Q: What does r2SCAN give for AgZnHgI5 [P1, no. 1]?
A: The density is 5.016 g/cm³, the mean distance to the nearest neighbour is 2.661 Å, the lattice constant a is 7.122 Å, the lattice constant b is 7.271 Å, the lattice constant c is 8.008 Å and the mean distance from Hg to its 4 nearest neighbours is 2.875 Å.

Task: estimate the PBEsol result for Ba2CuO2Br [R-3m, no. 166].
Answer: volume 25.3 Å³/atom
Experimentally, it has a volume of 25.94 Å³/atom (diffraction).

Q: What does GFN1-xTB (tight binding) give for fluorite-type CoSi2 (+6.75% shear strain between [110] and [001])?
A: The energy relative to the unstrained cell is 10.86 meV/atom and the shear stress is 3.717 GPa.

Task: estimate the PBEsol result for Co3InAl2 [P4/mmm, no. 123] (remark: without LO-TO splitting).
Answer: highest zone-center phonon 394 cm-1

Task: estimate the LDA result for SnTiGe2Te2 [P4mm] (+1.2% uniaxial strain along [001]).
Answer: volume 21.7 Å³/atom

Task: estimate the HSE06 result for Li6OTe2 [Fm-3m].
Answer: calculated band gap 1.86 eV

Q: What does HSE06 give for CaCu2SiS4 [I-42m, no. 121] (-0.8% uniaxial strain along [100])?
A: The volume is 20.0 Å³/atom.

Task: estimate the HSE12s+SOC result for BaAuSi [P63/mmc, no. 194].
Answer: volume 27.1 Å³/atom

Q: What does PBEsol give for LaSeF [R-3m, no. 166]?
A: The formation energy is -2.90 eV/atom.

Task: estimate the HSE06 result for Cs4TlI4Cl [I4] (+1.6% uniaxial strain along [100]).
Answer: calculated band gap 4.67 eV

Task: estimate the HISS result for Cd8SeTe7 [P-42m] (on the lattice of Hg8SeTe7).
Answer: calculated band gap 1.86 eV

Task: estimate the r²SCAN+rVV10 result for Cd3GeI8 [R-3m, no. 166] (+1% biaxial strain in the (0001) plane) (remark: without LO-TO splitting).
Answer: highest zone-center phonon 150 cm-1

Q: What does PBEsol give for Sc4In3N7 [R3m, no. 160] (-1.5% uniaxial strain along [0001])?
A: The volume is 11.6 Å³/atom.

Task: estimate the HSE06 result for Ca2Ti2SnSiO10 [C2, no. 5].
Answer: lattice constant a 6.785 Å, lattice constant b 8.894 Å, lattice constant c 7.243 Å, density 4.036 g/cm³, mean distance to the nearest neighbour 1.868 Å and β of the conventional cell 114.7 °

Task: estimate the r2SCAN result for CaScS2 [R-3m].
Answer: volume 20.0 Å³/atom

Q: What does optB86b-vdW give for scheelite-type HfGeO4 (-1.2% uniaxial strain along [100])?
A: The calculated smallest direct gap is 4.507 eV.